## Ge2Si4As (space group P-3m1)
r2SCAN+D4 results
ΔHf: 0.00 eV atom⁻¹

## Nb2O3F3 (space group P-3m1, #164)
r2SCAN+rVV10 results
ΔHf: -3.11 eV atom⁻¹

## Sc3Zr2N4 (space group R-3m, #166)
r2SCAN meta-GGA results
ΔHf: -1.87 eV atom⁻¹

## Zn2VO4 (space group Imma, #74)
r2SCAN+U results
ΔHf: -2.02 eV atom⁻¹

## MgCdCl4 (space group P2/m, #10)
HSE06+D3 results
ΔHf: -1.71 eV atom⁻¹

## ilmenite nickel titanium trioxide
r2SCAN+U results
ΔHf: -2.48 eV atom⁻¹
measured: formation enthalpy = -1202 kJ/mol (298 K, Kubaschewski's thermochemical tables)

## Ti5In2C3 (space group R-3m, #166)
DFT (PBEsol) results
ΔHf: -0.80 eV atom⁻¹

## Y2Cu3Zn8Al6 (space group R-3m)
r2SCAN meta-GGA results
ΔHf: -0.33 eV atom⁻¹